According to r2SCAN+SOC, hexagonal Sc2GeTe (P6_3/mmc, #194) (+3.6% [11-20] uniaxial strain) has a volume of 23.8 Å³/atom.
At the MACE-MPA-0 (machine-learned potential) level, tetragonal Ge2SiC (P-4m2, #115) (remark: doubtful: it relaxed to a cell whose proportions differ from the given one's by over 8%) shows a volume of 16.0 Å³/atom.
According to evGW0@r2SCAN, YAgOSe (R-3m) has a theoretical band gap of 1.67 eV.
At the DFT-HSE06 level, RhNi3 (I4/mmm) (on the lattice of CoNi3) (remark: doubtful: the run may have ended in a false, metastable or unconverged electronic or spin state; without LO-TO splitting) shows a highest Γ-point phonon frequency of 322 cm⁻¹.
At the PET-OMat-S (machine-learned potential) level, rhombohedral ZnCdSeTe (R3m, #160) (remark: without LO-TO splitting) shows a highest Γ-point phonon frequency of 171 cm⁻¹.
According to DFT-r2SCAN, cubic intermetallic Ta2WIr (Fm-3m, #225) has a lowest Γ-point phonon frequency excluding acoustic modes (imaginary reported as negative) of 138.8 cm⁻¹.
At the SG4 level, tetragonal lithium magnesium gallium sulfide LiMg2GaS4 (I-42m, #121) shows an electron effective mass m* of 0.29 m₀.
At the HSE12 level, orthorhombic ordered MoSi0.5Ge0.5 (Cmmm, #65) shows a near-Fermi-level density of states (DOS, window half-width ≈ 0.2 eV) of 0.603 states/eV per atom and a Fermi-surface average of v_F of 7.011 10⁵ m/s.
According to DFT-r2SCAN, B19 PtV (-1.6% [010] uniaxial strain) has a maximum first-shell Pt–neighbour separation r_max of 2.790 Å and a ⟨ε_⊥⟩ of 0.344 %.
At the r2SCAN-L level, tetragonal intermetallic VGaCo2 (P4/mmm, #123) shows a volume of 11.8 Å³/atom. Measurements on VGaCo2 (Fm-3m) find a volume of 12.08 Å³/atom (diffraction).
At the r2SCAN+D3(BJ) level, rhombohedral lutetium indium sulfide Lu3InS6 (R3, #146) (remark: doubtful: it includes the strain energy of another functional's geometry) shows a formation enthalpy of -2.00 eV atom⁻¹.
According to DFT-r2SCAN, monoclinic Cd2KCsAsP (C2/m, #12) has a theoretical band gap of 0.45 eV.
According to DFT-PBEsol, hexagonal intermetallic Co2Ir (P-6m2, #187) (remark: not the ground state) has a lowest Γ-point phonon frequency excluding acoustic modes (imaginary reported as negative) of 64.08 cm⁻¹.
At the DFT-r2SCAN level, Cu7Sn (Fm-3m) shows a volume of 12.8 Å³/atom.
At the MACE-MPA-0 (machine-learned potential) level, monoclinic Sn2Sr4TeSe5 (C2/m, #12) shows a lowest Γ-point phonon frequency excluding acoustic modes (imaginary reported as negative) of 27.05 cm⁻¹.
According to optB88-vdW, tetragonal intermetallic LaPdGa3 (I4mm, #107) has a volume of 20.6 Å³/atom.